crystal, space group, experiment, functional, mean atomic volume [Å^3/atom]
monoclinic Cu2ZnSnSe4 (CZTSe), No. 5, Cu2ZnSnSe4 (I-42m): volume 22.93 Å³/atom (diffraction), PBEsol+D3(BJ), 23
tetragonal ZrIn2Ga, No. 139, -, r2SCAN meta-GGA, 21
Li2CaBr4, C2/m, -, HSE06 hybrid DFT, 30
orthorhombic Sc4CP2, No. 55, -, r2SCAN meta-GGA, 18
monoclinic CoRhSb4, No. 7, -, r2SCAN meta-GGA, 21
tetragonal TiSiO4 (titanium orthosilicate), No. 113, -, DFT (PBEsol), 9
tetragonal Ag2ZnAsS4, No. 82, -, PET-MAD-S 1.6 (machine-learned potential), 22
monoclinic Mg4SnTe4Se, No. 8, -, DFT (PBEsol), 33